Computed values

At the DD-r²SCANH level, rock salt CaO in Fm-3m shows an excess of the least direct gap over the band gap by DD-r2SCANH of 0.43 eV. At the ensemble Monte Carlo (on r²SCAN's valleys corrected by HSE06) level, SrGa2S4 in Cccm shows a drift velocity of electrons at 100 kV/cm of 0.67 10⁷ cm/s. At the r2SCAN meta-GGA level, Sc3Ni3Al in Cmcm shows a bulk modulus of 112 GPa. At the r²SCAN+DMFT at 600 K with a fixed double counting level, CoNi6Al in Fm-3m (double counting: fixed, bands: r2scan, kelvin: 600) shows a resistivity's change with a tenth of the assumed scattering rate of 42 % and a paramagnet's electronic thermal conductivity at 600 K by DMFT of 40.7 W/(m K). Experimentally, Sr5Nb4O15 (P-3c1) has an optical gap of 4.04 eV (at an unstated temperature, from the onset of diffuse reflectance, on a powder). Experimentally, Sr5Nb4O15 (phase not stated) has a density of 5.49 g/cm³ (from XRD lattice parameters). According to HSE06 hybrid DFT, Sr5Nb4O15 in P-3c1 has a calculated least direct gap of 4.50 eV, a density of 5.48 g/cm³ and an energy above competing phases of -5 meV/atom. Experiment gives SrB4O7 (Pmn21) a refractive index of 1.734 (at 589 nm, least principal value). According to r²SCAN0, of the electrons alone, at long wavelengths, SrB4O7 in Pmn21 has a birefringence of 0.004 and a refractive index of 1.704. According to r2SCAN meta-GGA, PbSnTeO6 in P-31c has a net moment of 0.00 μB/atom. According to r²SCAN+rVV10, As2TeS2 in C2/m has a density of 4.60 g/cm³, an energy above competing phases of 45 meV/atom and a cohesive energy of 3.03 eV/atom. At the r²SCAN+U level, Ca3FeGe2O8 in Pmc2_1 shows an energy of formation of -2.55 eV/atom. At the r2SCAN meta-GGA level, CaBeO2 in P3_121 shows a volume of 10.5 Å³/atom. According to r2SCAN meta-GGA, Ti2AlC MAX phase in P63/mmc has an energy of formation of -0.79 eV/atom. According to HSE06+D3, PbSnO3 in R-3 has a net moment of 0.00 μB/atom. At the r²SCAN+U level, Ni5GeO4(BO3)2 in Pnma shows a density of 5.46 g/cm³ and an energy above competing phases of -25 meV/atom. According to Boltzmann equation in the hybrid HSE06, Gd2MoO6 in P2_12_12_1 (temperature: 300) has a mean width of the phonons, as a share of their frequency, at 300 K by the Boltzmann equation in HSE06 of 3.00 % and a share of the lattice thermal conductivity that is tunnelling between modes at 300 K by the Boltzmann equation in HSE06 of 16.00 %. At the r²SCAN+DMFT at 600 K with a fixed double counting level, Dy2Fe15Co2C in C2/m shows a resistivity's change with a tenth of the assumed scattering rate of 6 % and a paramagnet's electronic thermal conductivity at 600 K by DMFT of 14.0 W/(m K). At the phonons alone in r²SCAN, at 300 K level, Y2GaAs in Cmcm shows a mean free path of electrons at 300 K in r2SCAN, with any correction for spin-orbit coupling of 8.6 nm and a phonon-limited resistivity at 300 K of 38.89 μΩ cm. According to HSE06, of the electrons alone, at long wavelengths, Na2Ca3I8 in C2/m has a birefringence of 0.044 and a refractive index of 1.760. According to r2SCAN meta-GGA, HfSnO4 in P2/c has an electronic permittivity of 4.23, a lowest optical vibration of 117 cm⁻¹ and a highest vibration at Γ, with the longitudinal shift of 761 cm⁻¹. According to DFT (PBEsol), the (0001) surface plane of Y10In3Bi3 in P-62m has a surface energy of 0.94 J/m2. At the Ziman's formula (on r²SCAN's electron-phonon coupling, with PBEsol's spin-orbit correction) level, Ti3W2MoB4 in Amm2 shows a rise of the phonon-limited resistivity with temperature at 300 K of 0.460 % per K. At the r2SCAN meta-GGA level, Pd6Au5Ge in Immm shows a bulk modulus of 160 GPa. According to r²SCAN+rVV10, Hg3ZrSe2Cl6 in P2_1/c has a calculated band gap of 3.07 eV. In the lab, CdIn2Te4 (I-42m) shows a highest zone-centre phonon of 169 cm⁻¹ (infrared reflectivity). At the r2SCAN meta-GGA level, defect chalcopyrite CdIn2Te4 in I-4 (remark: without LO-TO splitting) shows a top optical phonon of 172 cm-1. According to vdW-DF3-opt2, Cs2N2Cl in C2/m has an energy of formation of -1.03 eV/atom.